Computed values

Q: What does GGA-PBEsol give for hexagonal InGaO3?
A: The lattice constant a is 3.329 Å and the lattice constant c is 12.06 Å.
In experiments on it, a = 3.31, c = 12.039 Å (diffraction).

Q: What does r²SCAN give for bismuth at the titanium position (Bi_Ti) (site 3 of 3) in TiSiC2 (P3m1) (site fraction 1/9)?
A: The lattice constant a is 3.204 Å, the lattice constant c is 16.16 Å, the mean distance from the doped site to its 4 nearest neighbours is 2.227 Å and the change in volume per atom is 2.239 %.

Task: estimate the GGA-PBEsol result for PdNiGe2 (Pmn21).
Answer: lattice constant a 3.479 Å, lattice constant b 5.579 Å, lattice constant c 5.990 Å, density 8.868 g/cm³, mean distance to the nearest neighbour 2.404 Å and shortest distance between two atoms 2.399 Å

Q: What does GGA-PBEsol give for nitrogen at the oxygen position (N_O) (site 1 of 6) in ordered Ga0.5Al1.5O3 (Cm) (site fraction 1/18)?
A: The lattice constant a is 11.99 Å, the lattice constant b is 2.964 Å, the lattice constant c is 5.691 Å, the mean distance from the doped site to its 3 nearest neighbours is 1.907 Å and the change in volume per atom is 0.892 %.

Task: estimate the GGA-PBE result for Al3PN2 (Cmc21).
Answer: lattice constant a 10.20 Å, lattice constant b 5.805 Å, lattice constant c 5.380 Å, density 2.918 g/cm³, mean distance to the nearest neighbour 1.996 Å and mean distance from P to its 4 nearest neighbours 2.357 Å

Task: estimate the GGA-PBE result for cadmium at the indium position (Cd_In) (next to 1 P and 3 Sb) in ordered InP0.5Sb0.5 (R3m) (dopant: Cd, 25%).
Answer: lattice constant a 4.335 Å, lattice constant c 22.61 Å, mean distance from the doped site to its 4 nearest neighbours 2.768 Å and change in volume per atom -2.069 %

Task: estimate the GGA-PBE result for 4H-Ge (P63/mmc).
Answer: lattice constant a 4.072 Å and lattice constant c 13.35 Å
In experiments on Ge (P63/mmc), a = 3.99, c = 13.107 Å (4-layer polytype, powder X-ray diffraction refinement).

Q: What does GGA-PBE give for a sheet of Sb2SeS2?
A: The lattice constant a is 3.970 Å, the lattice constant b is 6.881 Å, the mean distance to the nearest neighbour is 2.751 Å, the height between the outermost atoms is 6.692 Å, the mean distance from Se to its 3 nearest neighbours is 3.002 Å and the mean distance from S to its 3 nearest neighbours is 2.690 Å.

Task: estimate the PBE+D3(BJ) result for Bi substituting for S in NbMoSe2S2 (P-6m2) (5.56% Bi).
Answer: lattice constant a 3.291 Å, lattice constant c 12.38 Å, mean distance from the doped site to its 3 nearest neighbours 2.853 Å and change in volume per atom 1.013 %

Task: estimate the GGA-PBEsol result for carbon at the nitrogen position (C_N) in w-BN (P63mc) ((0001)-oriented, in-plane biaxial strain of -0.75%, 1 of 18 sites doped).
Answer: lattice constant a 2.523 Å, lattice constant c 4.228 Å, mean distance from the doped site to its 4 nearest neighbours 1.573 Å and change in volume per atom 0.451 %

Q: What does GGA-PBEsol give for FeB-type TiSi (Pnma)?
A: The lattice constant a is 6.455 Å, the lattice constant b is 3.621 Å and the lattice constant c is 4.963 Å.
Experiment gives it a = 6.55, b = 3.64, c = 4.99 Å (published cell of synthetic TiSi, on the paper's own axes).

Task: estimate the PBE+D3(BJ) result for phosphorus at the sulfur position (P_S) (site 6 of 7) in NbMo3S7Se (P3m1) (site fraction 1/21).
Answer: lattice constant a 3.201 Å, lattice constant c 24.12 Å, mean distance from the doped site to its 3 nearest neighbours 2.459 Å and change in volume per atom -0.162 %

Task: estimate the GGA-PBEsol result for ordered InP0.2As0.8 (R3m).
Answer: lattice constant a 4.279 Å, lattice constant c 52.34 Å, density 5.429 g/cm³, mean distance to the nearest neighbour 2.608 Å and shortest distance between two atoms 2.552 Å

Q: What does r²SCAN give for gallium at the silicon position (Ga_Si) (site 5 of 6) in SnSi6C7 (R3m) (dopant: Ga, 5.56%)?
A: The lattice constant a is 3.152 Å, the lattice constant c is 54.56 Å, the mean distance from the doped site to its 4 nearest neighbours is 2.029 Å and the change in volume per atom is 0.685 %.

Q: What does GGA-PBE give for MgSiN2 (R-3m)?
A: The lattice constant a is 2.850 Å and the lattice constant c is 14.68 Å.
When it is measured, a = 2.838, c = 14.558 Å (powder).

Task: estimate the PBE+D3(BJ) result for BiSb3S3Te3 (R3m).
Answer: lattice constant a 4.114 Å and lattice constant c 56.94 Å